HT-lithium cobalt oxide, under biaxial strain of -0.5% in the (11-20) plane | DFT (PBEsol) (remark: without LO-TO splitting) | top zone-centre optical mode: 591 cm^-1 [experiment: unstrained LiCoO2 (rhombohedral layered, R-3m): highest zone-centre phonon 595 cm⁻¹ (Raman spectroscopy)]
rhombohedral Mn2Te3 [#167], under biaxial strain of -1.6% in the (0001) plane | DFT (PBEsol) (remark: doubtful) | c-axis length: 17.39 Å | ⟨dNN⟩: 2.616 Å | shortest center-to-vertex distance in the Te coordination polyhedron: 2.616 Å
trigonal ordered CdSe0.25Te0.75 [#156], ε_biax = +2% in the (0001) plane, all other strains zero | PBE0@PBE | calculated smallest valence-to-conduction band gap at the same k-point: 1.618 eV
ReSSe, nanosheet | DFT (r2SCAN) (remark: doubtful) | electron work function: 4.38 eV
dolomite CaMgC2O6 [R-3] | MACE-MPA-0 (machine-learned potential) | cell volume per atom: 11.0 A^3/atom [experiment: volume 10.67 Å³/atom (297 K, diffraction)]
monoclinic cobalt tantalate [#12] | DFT (PBEsol) | shortest center-to-vertex distance in the Ta coordination polyhedron: 1.823 Å | maximum first-shell bond length around tantalum: 2.288 Å
NiTa2 [Fm-3m], +0.8% uniaxial strain along [001] | EAM (force field) | strain energy Es: -0.030 meV atom⁻¹ | uniaxial normal stress (compression negative): -0.089 GPa
orthorhombic calcium fluoride | DFT (r2SCAN) (remark: doubtful: it includes the strain energy of another functional's geometry) | total energy relative to the CaF₂-type structure: 34.77 meV atom⁻¹